Simulation summary

1. Ca2CoZnO2Se2 [P3m1]: DFT-r2SCAN (remark: not the ground state) net spin moment 0.38 Bohr magnetons per atom
2. rhombohedral CrAuS2 [R-3m], +2% biaxial strain in the (10-10) plane: r2SCAN+rVV10 net spin moment 0.00 Bohr magnetons per atom
3. tetragonal Pt8CuMn [P4/m]: DFT-PBEsol (remark: not the ground state) net spin moment 0.43 Bohr magnetons per atom
4. SrMoF6 [R-3]: LDA+SOC net spin moment 0.25 Bohr magnetons per atom
5. monoclinic V3Ba2O9 [P2_1], -1% biaxial strain in the (001) plane: HSE12 net spin moment 0.07 Bohr magnetons per atom
6. orthorhombic AlFe [Cmcm]: r2SCAN+rVV10 net spin moment 1.05 Bohr magnetons per atom
7. Mn2As [P4/nmm], +3% uniaxial strain along [100], other dimensions held: DFT (LDA) net spin moment 1.84 Bohr magnetons per atom
8. inverse Heusler SnRuMn2, -1.5% biaxial strain in the (111) plane, other dimensions held: r2SCAN+rVV10 net spin moment 2.00 Bohr magnetons per atom
9. cubic InCo2Ti [Fm-3m]: DFT-PBEsol net spin moment 0.26 Bohr magnetons per atom
10. rhombohedral Mo3NiSe8 [R-3]: DFT (LDA) net spin moment 0.27 Bohr magnetons per atom
11. orthorhombic Al3Zn3Cu3NiCo2 [Cmm2]: r2SCAN+rVV10 net spin moment 0.18 Bohr magnetons per atom
12. tetragonal NiPt2W [I4/mmm], on the lattice of TaPt2Ni: HISS net spin moment 0.10 Bohr magnetons per atom
13. tetragonal ReFeNb10 [I4/mmm]: DFT (LDA) net spin moment 0.03 Bohr magnetons per atom
14. tetragonal ZnPrLaCa [I4/mmm]: DFT-HSE06 net spin moment 0.57 Bohr magnetons per atom
15. MnRuRhGe [F-43m]: WC net spin moment 1.01 Bohr magnetons per atom
16. trigonal PdIrBaO6 [P312], -0.8% biaxial strain in the (0001) plane: BLYP net spin moment 0.33 Bohr magnetons per atom
17. orthorhombic MnPdSrSi2 [F222]: DFT-r2SCAN net spin moment 0.71 Bohr magnetons per atom
18. trigonal MoCrSi4C6 [P3m1]: AM05 net spin moment 0.16 Bohr magnetons per atom
19. monoclinic Ni2Pt2Cr [C2/m]: DFT (LDA) (remark: not the ground state) net spin moment 0.10 Bohr magnetons per atom
20. monoclinic Ni2Sr5BaO8 [C2]: DFT-HSE06 net spin moment 0.25 Bohr magnetons per atom
21. monoclinic InNa2Gd3S6 [C2/m]: DFT-PBEsol net spin moment 1.75 Bohr magnetons per atom
22. TaIrCoAl [R3m], -3% biaxial strain in the (110) plane: DFT-HSE06 net spin moment 0.00 Bohr magnetons per atom
23. Re4S3Se5 [P3m1], on the lattice of W4S3Se5: rev-vdW-DF2 net spin moment 0.00 Bohr magnetons per atom
24. orthorhombic Co2NbW6Ta3 [Immm]: rVV10 net spin moment 0.23 Bohr magnetons per atom
25. tetragonal Ga4Co3Fe [P4/mmm]: DFT-PBEsol (remark: doubtful) net spin moment 0.02 Bohr magnetons per atom
26. monoclinic SnCu2MnTe3Se [Cm]: DFT-HSE06 net spin moment 0.62 Bohr magnetons per atom
27. trigonal FeMn2C6As6 [P-31m]: DFT-PBEsol net spin moment 0.67 Bohr magnetons per atom
28. tetragonal Pd3Fe2Mn [P4/mmm]: DFT-r2SCAN (remark: not the ground state) net spin moment 1.93 Bohr magnetons per atom
29. FePt [Pmma]: DFT-PBEsol net spin moment 0.00 Bohr magnetons per atom [experimental value: FePt (L1_0, P4/mmm): saturation moment per atom = 1.7 μB (approximate value, magnetometry)]
30. trigonal RuLiF6 [P312], +1.2% biaxial strain in the (0001) plane: DFT-PBEsol net spin moment 0.38 Bohr magnetons per atom
31. tetragonal Rh4Cr [I4/m], -1% uniaxial strain along [100]: DFT-r2SCAN net spin moment 0.35 Bohr magnetons per atom
32. CePdGa6 [P4/mmm]: DFT-r2SCAN net spin moment 0.13 Bohr magnetons per atom [experimental value: saturation moment per atom = 0.1375 μB (layered tetragonal, single crystal, in a saturating field, 2 K, SQUID magnetization)]